DFT results

Formula & Symmetry & Case & Method & Remark & Result & lab value \\
\hline
ordered Ba$_{0.5}$Ca$_{0.5}$CuSi & #164 & - & MACE-MPA-0 (machine-learned potential) & - & Hill-averaged shear modulus G$_{H}$ 26.48 GPa; VRH Young's modulus 67.12 GPa; C$_{11}$ 92.30 GPa; C$_{12}$ 36.73 GPa; C$_{13}$ 30.73 GPa; C$_{33}$ 62.06 GPa & - \\
CdPt$_{2}$Sc & #119 & - & r2SCAN meta-GGA & - & resistivity ρ at 300 K 10.1 micro-ohm cm & - \\
Pd$_{2}$TaP$_{2}$ & #164 & on the lattice of ZrPd2P2 & r2SCAN meta-GGA & - & ρ$_{0}$ × λ (∥ c) 11.40 10⁻¹⁶ Ω m² & - \\
ordered Cs$_{0.5}$Na$_{0.5}$MgAs$_{0.75}$P$_{0.25}$ & #107 & at 8 GPa & HSE06 hybrid DFT & - & calculated band gap E$_{g}$ 1.73 eV & - \\
Cs2SrPb2Se4 & C2/m & -1% biaxial strain in the (001) plane & r2SCAN meta-GGA & - & energy relative to the unstrained structure 0.956 meV atom⁻¹; average in-plane stress (tensile positive) -0.422 GPa & - \\
ordered Cd$_{0.2}$Zn$_{0.8}$O & #160 & +2% biaxial strain in the (0001) plane & MACE-MPA-0 (machine-learned potential) & without LO-TO splitting & maximum zone-center phonon frequency (no LO-TO splitting) 528 1/cm & - \\
Pb3ZnSe4 & I-42m & - & r2SCAN meta-GGA & - & formation energy -0.49 eV per atom & - \\
Al$_{2}$Ni$_{3}$PdTi$_{2}$ & #115 & +1.5% shear strain between [001] and [100] & DFT (PBEsol) & - & DOS within ~0.2 eV of E$_{F}$ 0.819 states/eV per atom; energy relative to the unstrained structure 0.578 meV atom⁻¹; shearing stress 1.132 GPa & - \\
HgCN$_{2}$ & #14 & +3% biaxial strain in the (010) plane, other dimensions held & rVV10 & - & calculated direct band gap 1.794 eV & - \\
Ru$_{3}$Ta$_{2}$Sc & #123 & on the lattice of LaTa2Ru3 & OFR2 & - & DOS within ~0.2 eV of E$_{F}$ 0.669 states/eV per atom & - \\
TaB$_{2}$ & #141 & - & MACE-MPA-0 (machine-learned potential) & - & mean atomic volume 9.1 Å³ per atom & TaB2 (P6/mmm): volume = 8.90 Å³/atom (diffraction) \\
RhSr$_{2}$ & #225 & - & DFT (PBEsol) & - & DOS within ~0.2 eV of E$_{F}$ 0.949 states/eV per atom; mean magnitude of the group velocity on the Fermi surface 3.327 10⁵ m/s & - \\